Simulation summary

compound  space group  case  functional  remark  result  lab value
As<sub>2</sub>Ga<sub>2</sub>InSb  I-4m2  -  MACE-MPA-0 (machine-learned potential)  -  lowest zone-center optical phonon frequency (negative if imaginary) 57.86 cm⁻¹  -
2H delafossite CuGaO<sub>2</sub>  -  -  PBEsol  -  C33 497.7 GPa; C44 30.21 GPa; ν<sub>VRH</sub> 0.336; longitudinal wave velocity of the polycrystalline aggregate 6.320 km s⁻¹; isotropic aggregate V<sub>S</sub> 3.145 km s⁻¹; Θ<sub>D</sub> (elastic) 473.3 K  -
CuIn<sub>2</sub>Ir  P4/mmm  -  r2SCAN  -  mass density 12.00 g/cc; average nearest-neighbor distance 2.799 Å; unit cell dimension a 3.362 Å; lattice parameter c 5.940 Å; average distance from the In site to its 8 nearest neighbors 2.803 Å  -
hexagonal close-packed Mg  -  -  revPBE  -  mean density of states in a window of roughly ±0.4 eV centred on E<sub>F</sub> 0.378 states/eV per atom  -
Al<sub>2</sub>InSc  P4/mmm  -  PBEsol  -  atomic volume 18.5 A^3/atom  -
InTe  Fm-3m  at a pressure of 2 GPa  PBEsol  -  mean density of states in a window of roughly ±0.2 eV centred on E<sub>F</sub> 0.435 states/eV per atom; mean Fermi velocity ⟨v<sub>F</sub>⟩ 10.58 10⁵ m/s; isotropically averaged Drude plasma energy 7.133 eV; ρ<sub>0λ</sub> averaged over transport directions 11.33 10⁻¹⁶ Ω m²  -
α-LiAlO2  R-3m  -0.8% biaxial strain in the (11-20) plane  PBEsol  -  atomic volume 8.0 A^3/atom  unstrained LiAlO2 (P41212): volume = 10.52 Å³/atom (diffraction)
Pb<sub>3</sub>Y  Pm-3m  -  PBEsol  doubtful  mean density of states in a window of roughly ±0.2 eV centred on E<sub>F</sub> 0.538 states/eV per atom; mean Fermi velocity ⟨v<sub>F</sub>⟩ 6.070 10⁵ m/s  -
antiperovskite AlLa<sub>3</sub>N  -  -  PBEsol  -  E<sub>form</sub> -0.79 eV per atom  -
rock salt CHf  Fm-3m  at a pressure of 8 GPa  PBE  without LO-TO splitting  highest phonon wavenumber at q = 0 (without LO–TO splitting) 455 cm⁻¹  -
F<sub>2</sub>Hf  I4/mmm  -  LDA  -  atomic volume 11.6 A^3/atom  -
Al<sub>2</sub>RhRu  P4/mmm  1/1 superlattice  PBEsol  -  phonon-limited in-plane resistivity ρ<sub>ab</sub> at 300 K 6.928 uOhm cm; e-ph resistivity at 300 K (I ∥ c) 5.595 uOhm cm; total EPC strength λ 0.212; electron mean free path λ (300 K) 19.08 nm  -
zinc-blende ZnSe  F-43m  +1.6% biaxial strain in the (001) plane  PBEsol  -  atomic volume 22.7 A^3/atom  unstrained ZnSe (F-43m): volume = 22.76 Å³/atom (diffraction)
AlCl3  R-3c  -  PBEsol  doubtful  ν<sub>VRH</sub> 0.177  -
HgO<sub>2</sub>Sr  R-3m  under biaxial strain of +1.5% in the (0001) plane  LDA  -  atomic volume 19.1 A^3/atom  unstrained HgO2Sr (P3221): volume = 20.14 Å³/atom (diffraction)
hexagonal close-packed Re  -  at a pressure of 10 GPa  rev-vdW-DF2  -  mean density of states in a window of roughly ±0.2 eV centred on E<sub>F</sub> 0.781 states/eV per atom  -
Al<sub>3</sub>Ni<sub>2</sub>  P-3m1  lattice parameters set to Pt<sub>2</sub>Al<sub>3</sub> values  PBEsol  -  product of resistivity and electron mean free path along the c direction 21.62 10⁻¹⁶ Ω m²  -
cubic H<sub>2</sub>La  -  under biaxial strain of -0.5% in the (001) plane  r2SCAN  -  basal-plane ρλ 17.17 10⁻¹⁶ Ω m²; product of resistivity and electron mean free path along the c direction 17.47 10⁻¹⁶ Ω m²; E(ε) − E(0) 0.222 meV per atom; average in-plane stress (tensile positive) -0.466 GPa  -
K2CdCl4  I4/mmm  -  PET-OMat-S (machine-learned potential)  -  atomic volume 31.4 A^3/atom  -
C<sub>2</sub>SiZr  P3m1  -  PET-OMAD-S (machine-learned potential)  -  atomic volume 13.2 A^3/atom  -
Sb3AlP4  P-4m2  -  PBEsol  -  mass density 4.235 g/cc; average nearest-neighbor distance 2.538 Å; unit cell dimension a 3.815 Å; lattice parameter c 13.91 Å; average distance from the Sb site to its 4 nearest neighbors 2.665 Å  -
half-Heusler NiSbY  -  under biaxial strain of +1.2% in the (001) plane  HSEsol  -  calculated E<sub>g</sub> 0.39 eV  -
KO3Br  R3m  +1.2% biaxial strain in the (0001) plane  r2SCAN  -  unit cell dimension a 6.027 Å; mass density 3.272 g/cc; average nearest-neighbor distance 1.919 Å; smallest first-neighbour distance of potassium 2.899 Å; longest center-to-vertex distance in the K coordination polyhedron 3.072 Å; perpendicular strain ε<sub>⊥</sub> along the (0001) normal -1.370 %  unstrained KO3Br (R3m): a = 6.01, c = 8.162 Å (295 K, powder X-ray diffraction), density = 3.27 g/cm³
MgO  Fm-3m  -  PBEsol  -  unit cell dimension a 4.216 Å; mass density 3.571 g/cc; average nearest-neighbor distance 2.108 Å; smallest first-neighbour distance of oxygen 2.108 Å; longest center-to-vertex distance in the O coordination polyhedron 2.108 Å  a = 4.213 Å (face-centred cubic), density = 3.58 g/cm³ (magnesia)